First-principles data

trigonal CdHgSTe (space group P3m1, #156), (0001)-plane biaxial strain: +1.6%, cell clamped out of plane by r2SCAN (remark: without LO-TO splitting) => top optical phonon 246 cm⁻¹
MoSSe, two-dimensional crystal by vdW-DF-cx (remark: doubtful) => electron affinity 3.8 eV
L10 NiPt (space group P4/mmm, #123), magnetic moments reversed on every other (001) plane by PBE => largest spin moment on one atom 0.001 μB [measured: Ni0.5Pt0.5 (alloy, Fm-3m): ordered moment 0.28 μB (for Ni, magnetic diffuse neutron scattering)]
6H-zinc sulfide, (0001)-plane biaxial strain: +1.6%, cell clamped out of plane by HSE06@PBE => calculated smallest direct gap 3.225 eV [measured: unstrained ZnS (6H, P63mc): band gap 3.84 eV]
tetragonal CsReS4 (space group I41/amd, #141) by PBE0@PBE => calculated band gap 2.6 eV
trigonal HfMoSe3Te (space group P3m1, #156) by PBE+D3(BJ) => volume 23 Å³ per atom
tetragonal Ca2ScNbO6 (space group P4/mmm, #123), keeping the Sr2ScNbO6 lattice by r2SCAN => calculated smallest direct gap 1.844 eV
rhombohedral CdZn2Ga2O6 (space group R3m, #160), keeping the CdZn2In2O6 lattice by PBEsol => calculated band gap 0.2 eV
TeMoO6, sheet by PBEsol => mean distance to the nearest neighbour 1.820 Å, height between the outermost atoms 6.373 Å, lattice constant a 3.746 Å, lattice constant b 3.801 Å, mean distance from the Te site to its 5 nearest neighbours 1.934 Å
In5P2As2Sb (space group I-4m2) by MACE-MPA-0 (machine-learned potential) => volume 30 Å³ per atom
monoclinic CsH2SbO4 (space group P21, #4), (001)-plane biaxial strain: -2.25%, cell clamped out of plane by revPBE => mean electron mass 0.72 electron masses
rhombohedral Ti4WC5 (space group R-3m, #166), +2% strain along [0001], no Poisson relaxation by PBEsol => mean distance to the nearest neighbour 2.157 Å, shortest distance from Ti to its first shell of neighbours 2.149 Å, longest distance from Ti to its first shell of neighbours 2.179 Å
orthorhombic Zr2VRu3Si3 (space group Amm2, #38), sheared by +5.4% between the [100] and [010] axes by LDA => density of states within about 0.2 eV of the Fermi level 0.761 states/eV per atom, largest spin moment on one atom 0.000 μB
InAlPAs (space group R3m), +2% biaxial strain in the (0001) plane by PBEsol (remark: without LO-TO splitting) => top optical phonon 353 cm⁻¹
1T-tin diselenide by GW (G0W0 from PBE) => calculated band gap 0.9 eV [measured: band gap 1.02 eV]
Ru5Pt3 (space group P-6m2), -2% biaxial strain in the (0001) plane by MACE-MPA-0 (machine-learned potential) => energy relative to the unstrained cell 24.95 meV/atom, mean in-plane stress, positive in tension -14.39 GPa